We ran r2SCAN on BaIn2P2 [P6_3/mmc, no. 194] and found that its ΔHf is -0.77 eV atom⁻¹. Experiment gives BeGeN2 (Pmc21) a band gap of 4.9 eV (powder, diffuse reflectance). When BeGeN2 [Cmmm, no. 65] is calculated with HSE06, the theoretical smallest valence-to-conduction band separation at the same k-point is 4.24 eV, the ρ_calc is 4.80 g/cm³ and the E_hull (compound itself excluded from the hull) is 53 meV atom⁻¹. We ran r²SCAN+rVV10 on Li2HgO2 [I4/mmm, no. 139] and found that its largest principal effective mass of holes is 3.85 m_e, its VB1–VB2 splitting at the VBM is 0.00 eV, its minimum interband spacing to the next-higher band over near-edge electron states is 1.82 eV, its minimum energy spacing between the highest and second-highest valence bands near the band edge is 0.00 eV, its magnitude of the exchange splitting of the conduction band edge is 0.00 eV and its magnitude of the exchange splitting of the valence band edge is 0.00 eV. We ran r2SCAN on PrBiO3 [Pnma, no. 62] and found that its ρ_calc is 8.10 g/cm³ and its E_hull (compound itself excluded from the hull) is 158 meV atom⁻¹. When LiOsB [P4/nmm] is calculated with r²SCAN+rVV10, the ΔHf is -0.11 eV atom⁻¹. We ran PBEsol on Lu2NiRu [Fm-3m] (wavelength: 633, thickness: 10) and found that its C* is 7, its α_sol (flat surface) is 41 %, its daylight transmittance at a film thickness of 10 nm is 35 %, its spectral width of the hyperbolic region is 0.00 eV, its polarization-dependent reflectance difference (633 nm) is 0 points and its mean absorption cross section per unit volume of a small sphere in water at wavelengths from 400 to 700 nm is 18.0 μm² per μm³. We ran r2SCAN on AcPd2Pb [Fm-3m, no. 225] and found that its ρ_calc is 11.35 g/cm³, its E_hull (compound itself excluded from the hull) is 164 meV atom⁻¹, its E_coh is 4.24 eV atom⁻¹ and its density of states at the Fermi energy is 0.85 per eV per atom. When YbBiSb [Cmcm, no. 63] is calculated with PBE, the ΔHf is -0.58 eV atom⁻¹. We ran r2SCAN on SrAg2As2 [I4/mmm, no. 139] and found that its magnetic moment is 0.00 Bohr magnetons per atom. When Sr3Pb4Te7 [R3, no. 146] is calculated with r²SCAN+rVV10, averaged at 300 K, the direction-averaged hole mass is 0.64 m_e. We ran r2SCAN on ScRuTe [F-43m, no. 216] and found that its ρ_calc is 7.38 g/cm³, its E_hull (compound itself excluded from the hull) is 249 meV atom⁻¹, its E_coh is 4.90 eV atom⁻¹ and its density of states at the Fermi energy is 0.99 per eV per atom. When Cu2SiS3 [Cmc2_1, no. 36] is calculated with HSE06, the ΔHf is -0.58 eV atom⁻¹. We ran r²SCAN+D4 on VClOF6 [Pm, no. 6] and found that its theoretical energy band gap is 3.67 eV. As measured, NaCuHfSe3 (Pnma) has a volume of 22.00 Å³/atom (diffraction). When NaCuHfSe3 [Cmcm, no. 63] is calculated with r²SCAN+rVV10, the atomic volume is 21.3 A^3/atom. We ran G₀W₀@r²SCAN on CaMg2As2 [P-3m1, no. 164] and found that its minimum over k of Ec(k) − Ev(k) in r2SCAN-based G0W0 is 2.91 eV and its energy of the minimum direct gap above Eg in r²SCAN-based G₀W₀ is 0.44 eV. When Ac2Ni2I [P-6m2, no. 187] is calculated with phonons alone in PBEsol, at 300 K, the electron mean free path at 300 K is 3.9 nm. We ran linear response in PBEsol on Ag3Sn [Pm-3m, no. 221] and found that its λep is 0.37. When Rb4HCl2 [R-3m, no. 166] is calculated with r²SCAN, from the optical spectrum, the free-carrier plasma energy is 1.73 eV. When V2CAs MAX phase is calculated with r2SCAN, the atomic volume is 11.8 A^3/atom. When Zn3SeS2 [Pmn2_1, no. 31] is calculated with HSE06, the atomic volume is 21.0 A^3/atom. When BaYCuAs2 [R3m, no. 160] is calculated with r2SCAN, the ρ_calc is 5.83 g/cm³, the E_hull (compound itself excluded from the hull) is 32 meV atom⁻¹, the E_coh is 4.40 eV atom⁻¹ and the density of states at the Fermi energy is 0.09 per eV per atom. We ran phonons alone in PBEsol, at 300 K on ScSn [I41/amd] and found that its electron mean free path at 300 K is 13.7 nm. Experiment gives CuInTe2 (I-42d) an electron mass of 0.16 m_e (density-of-states, from fit to transport data, fit to electrical data). We ran r2SCAN on CuInTe2 (copper indium ditelluride) [I-42d, no. 122] and found that its average electron effective mass is 0.06 m_e. We ran rev-vdW-DF2 on CdBrCl [P3m1] and found that its ρ_calc is 4.68 g/cm³ and its E_hull (compound itself excluded from the hull) is 6 meV atom⁻¹. We ran r2SCAN on HfCu2Si2 [I4/mmm, no. 139] and found that its magnetic moment is 0.00 Bohr magnetons per atom. When RuBe2 [Fd-3m, no. 227] is calculated with r2SCAN, the magnetic moment is 0.21 Bohr magnetons per atom. When ScGaO2(OH)2 [Pm, no. 6] is calculated with r²SCAN+rVV10, the atomic volume is 9.6 A^3/atom. We ran r2SCAN on Li3ScP2 [P-3m1, no. 164] and found that its ΔHf is -1.06 eV atom⁻¹. When PbNb5Se8 [C2/m, no. 12] is calculated with r²SCAN, for the best-conducting or the mean polarisation (remark: above a zero of ε1 at 0.75 eV that is too damped to count), the lowest plasmon excitation energy (polarization-averaged or polarized along the best-conducting direction) is 20.89 eV. We ran r²SCAN+rVV10 on (SCl2)(Br2) [Pmmn, no. 59] and found that its ρ_calc is 2.97 g/cm³, its E_hull (compound itself excluded from the hull) is 45 meV atom⁻¹ and its E_coh is 1.88 eV atom⁻¹. We ran r2SCAN on Nd4Ti4O9Se5 [P4/mmm] (remark: 4f moments left out) and found that its magnetic moment is 0.00 Bohr magnetons per atom. When BePH [P4/nmm, no. 129] is calculated with r²SCAN, of the electrons alone, the index of refraction is 2.286 and the n_max − n_min is 0.403.